NH3BH3 (Pmn21): calculated and measured properties

Density. Calculations give 0.7 g/cm³ with GGA-PBE and 0.84 g/cm³ with r2SCAN+rVV10. In the lab it is 0.7799 g/cm³ (orthorhombic (low-temperature), 200 K, from measured cell).

Volume. Calculations give 7.61 Å³/atom with r2SCAN+rVV10 and 9.14 Å³/atom with GGA-PBE. In the lab it is 8.22 Å³/atom (200 K, diffraction).